Calculated properties

Calculations on CaFe2O4 in Pnma with hybrid HSE06, at 300 K with vibrations yield a V(300 K) from first-order QHA with HSE06 of 10.75 Å³/atom.

Calculations on Zr2MgO5 in Cmcm, no. 63 with first-order quasi-harmonic phonons in HSE06 (with r²SCAN's k-mesh correction) yield a V(300 K) from first-order QHA with HSE06 of 13.53 Å³/atom, a fraction of the positive expansion contribution compensated by NTE modes (mode Grüneisen parameter γi < 0) at 300 K, calculated with HSE06 of 4 %, an αa(300 K) from HSE06 of 4.8 ×10⁻⁶ K⁻¹, a coefficient of linear thermal expansion αb along b at 300 K calculated with the HSE06 hybrid functional of 5.1 ×10⁻⁶ K⁻¹, a HSE06 linear thermal expansivity parallel to c at T = 300 K of 8.5 ×10⁻⁶ K⁻¹ and a CLTE in the direction of lowest expansion (HSE06, 300 K) of 4.8 ×10⁻⁶ K⁻¹.

In experiments on YAsO4 (I41/amd), the volume is 12.40 Å³/atom (diffraction). With first-order quasi-harmonic phonons in HSE06 (with r²SCAN's k-mesh correction), we obtain for scheelite-type YAsO4 in I41/a a V(300 K) from first-order QHA with HSE06 of 11.75 Å³/atom and a fraction of the positive expansion contribution compensated by NTE modes (mode Grüneisen parameter γi < 0) at 300 K, calculated with HSE06 of 0.00 %.

As measured, MgTe (P63mc) has a volume of 32.42 Å³/atom (diffraction). Calculations on zinc blende MgTe with first-order quasi-harmonic phonons in HSE06 (with r²SCAN's k-mesh correction) yield a V(300 K) from first-order QHA with HSE06 of 34.04 Å³/atom and a fraction of the positive expansion contribution compensated by NTE modes (mode Grüneisen parameter γi < 0) at 300 K, calculated with HSE06 of 40 %.

With first-order quasi-harmonic phonons in HSE06 (with r²SCAN's k-mesh correction), we obtain for BeZnSe2 in I-42d, no. 122 a V(300 K) from first-order QHA with HSE06 of 20.07 Å³/atom and a fraction of the positive expansion contribution compensated by NTE modes (mode Grüneisen parameter γi < 0) at 300 K, calculated with HSE06 of 5 %.

Calculations on Mg2BaO3 in Immm, no. 71 with first-order quasi-harmonic phonons in HSE06 (with r²SCAN's k-mesh correction) yield a V(300 K) from first-order QHA with HSE06 of 13.38 Å³/atom and a fraction of the positive expansion contribution compensated by NTE modes (mode Grüneisen parameter γi < 0) at 300 K, calculated with HSE06 of 0.00 %.

Experiment gives SiO2 (C2/c) a volume of 12.71 Å³/atom (diffraction). Calculations on coesite (SiO2) in C2/c with first-order quasi-harmonic phonons in HSE06 (with r²SCAN's k-mesh correction) yield a V(300 K) from first-order QHA with HSE06 of 11.65 Å³/atom and a fraction of the positive expansion contribution compensated by NTE modes (mode Grüneisen parameter γi < 0) at 300 K, calculated with HSE06 of 96 %.

Calculations on GeSi7 in P-43m, no. 215 with first-order quasi-harmonic phonons in HSE06 (with r²SCAN's k-mesh correction) yield a V(300 K) from first-order QHA with HSE06 of 20.55 Å³/atom and a fraction of the positive expansion contribution compensated by NTE modes (mode Grüneisen parameter γi < 0) at 300 K, calculated with HSE06 of 23 %.

Calculations on rock salt BaO with first-order quasi-harmonic phonons in HSE06 (with r²SCAN's k-mesh correction) yield a V(300 K) from first-order QHA with HSE06 of 21.52 Å³/atom and a fraction of the positive expansion contribution compensated by NTE modes (mode Grüneisen parameter γi < 0) at 300 K, calculated with HSE06 of 0.00 %.

Experimentally, Nb2MgO6 (Pbcn) has a volume of 11.31 Å³/atom (diffraction). Calculations on Nb2MgO6 in Pbcn, no. 60 with first-order quasi-harmonic phonons in HSE06 (with r²SCAN's k-mesh correction) yield a V(300 K) from first-order QHA with HSE06 of 11.42 Å³/atom and a fraction of the positive expansion contribution compensated by NTE modes (mode Grüneisen parameter γi < 0) at 300 K, calculated with HSE06 of 0.00 %.

As measured, Ca2SiO4 (Pnma) has a volume of 13.72 Å³/atom (diffraction). With first-order quasi-harmonic phonons in HSE06 (with r²SCAN's k-mesh correction), we obtain for calcio-olivine (Ca2SiO4) a V(300 K) from first-order QHA with HSE06 of 13.95 Å³/atom and a fraction of the positive expansion contribution compensated by NTE modes (mode Grüneisen parameter γi < 0) at 300 K, calculated with HSE06 of 4 %.

As measured, Al2Ni6Y3 (Im-3m) has a volume of 16.10 Å³/atom (diffraction). With first-order quasi-harmonic phonons in HSE06 (with r²SCAN's k-mesh correction), we obtain for Al2Ni6Y3 in Im-3m, no. 229 a V(300 K) from first-order QHA with HSE06 of 16.23 Å³/atom and a fraction of the positive expansion contribution compensated by NTE modes (mode Grüneisen parameter γi < 0) at 300 K, calculated with HSE06 of 0.00 %.

With first-order quasi-harmonic phonons in HSE06 (with r²SCAN's k-mesh correction), we obtain for AlB2 in P6/mmm, no. 191 a V(300 K) from first-order QHA with HSE06 of 8.57 Å³/atom and a fraction of the positive expansion contribution compensated by NTE modes (mode Grüneisen parameter γi < 0) at 300 K, calculated with HSE06 of 0.00 %.

As measured, Nb3LiO8 (P21/c) has a volume of 11.40 Å³/atom (diffraction). With first-order quasi-harmonic phonons in HSE06 (with r²SCAN's k-mesh correction), we obtain for Nb3LiO8 in P2_1/c, no. 14 a V(300 K) from first-order QHA with HSE06 of 11.61 Å³/atom and a fraction of the positive expansion contribution compensated by NTE modes (mode Grüneisen parameter γi < 0) at 300 K, calculated with HSE06 of 0.00 %.

Calculations on double perovskite TaAlCa2O6 with first-order quasi-harmonic phonons in HSE06 (with r²SCAN's k-mesh correction) yield a V(300 K) from first-order QHA with HSE06 of 11.19 Å³/atom and a fraction of the positive expansion contribution compensated by NTE modes (mode Grüneisen parameter γi < 0) at 300 K, calculated with HSE06 of 0.00 %.

With first-order quasi-harmonic phonons in HSE06 (with r²SCAN's k-mesh correction), we obtain for SnInCuS4 in Imma, no. 74 a V(300 K) from first-order QHA with HSE06 of 21.22 Å³/atom and a fraction of the positive expansion contribution compensated by NTE modes (mode Grüneisen parameter γi < 0) at 300 K, calculated with HSE06 of 1 %.

Experimentally, RhGe (Pnma) has a volume of 15.01 Å³/atom (diffraction). Calculations on MnP-type RhGe with first-order quasi-harmonic phonons in HSE06 (with r²SCAN's k-mesh correction) yield a V(300 K) from first-order QHA with HSE06 of 14.94 Å³/atom and a fraction of the positive expansion contribution compensated by NTE modes (mode Grüneisen parameter γi < 0) at 300 K, calculated with HSE06 of 0.00 %.

With first-order quasi-harmonic phonons in HSE06 (with r²SCAN's k-mesh correction), we obtain for orthorhombic MgGeN2 in Pna21 a V(300 K) from first-order QHA with HSE06 of 11.81 Å³/atom and a fraction of the positive expansion contribution compensated by NTE modes (mode Grüneisen parameter γi < 0) at 300 K, calculated with HSE06 of 4 %.

Calculations on PrVO4 in I41/amd with first-order quasi-harmonic phonons in HSE06 (with r²SCAN's k-mesh correction) yield a V(300 K) from first-order QHA with HSE06 of 14.88 Å³/atom and a fraction of the positive expansion contribution compensated by NTE modes (mode Grüneisen parameter γi < 0) at 300 K, calculated with HSE06 of 17 %.

Calculations on Al2Ti3O in P4_132, no. 213 with first-order quasi-harmonic phonons in HSE06 (with r²SCAN's k-mesh correction) yield a V(300 K) from first-order QHA with HSE06 of 13.62 Å³/atom and a fraction of the positive expansion contribution compensated by NTE modes (mode Grüneisen parameter γi < 0) at 300 K, calculated with HSE06 of 0.00 %.

With first-order quasi-harmonic phonons in HSE06 (with r²SCAN's k-mesh correction), we obtain for Al3NdCaO7 in Cmm2, no. 35 a V(300 K) from first-order QHA with HSE06 of 12.99 Å³/atom and a fraction of the positive expansion contribution compensated by NTE modes (mode Grüneisen parameter γi < 0) at 300 K, calculated with HSE06 of 1 %.

In the lab, HfSiO4 (I41/amd) shows a volume of 10.73 Å³/atom (diffraction). With first-order quasi-harmonic phonons in HSE06 (with r²SCAN's k-mesh correction), we obtain for zircon-type HfSiO4 a V(300 K) from first-order QHA with HSE06 of 10.86 Å³/atom and a fraction of the positive expansion contribution compensated by NTE modes (mode Grüneisen parameter γi < 0) at 300 K, calculated with HSE06 of 14 %.

Calculations on Al2GaN3 in Cm, no. 8 with first-order quasi-harmonic phonons in HSE06 (with r²SCAN's k-mesh correction) yield a V(300 K) from first-order QHA with HSE06 of 10.80 Å³/atom and a fraction of the positive expansion contribution compensated by NTE modes (mode Grüneisen parameter γi < 0) at 300 K, calculated with HSE06 of 1 %.

Calculations on double perovskite TaLa2NaO6 with first-order quasi-harmonic phonons in HSE06 (with r²SCAN's k-mesh correction) yield a V(300 K) from first-order QHA with HSE06 of 14.12 Å³/atom and a fraction of the positive expansion contribution compensated by NTE modes (mode Grüneisen parameter γi < 0) at 300 K, calculated with HSE06 of 0.00 %.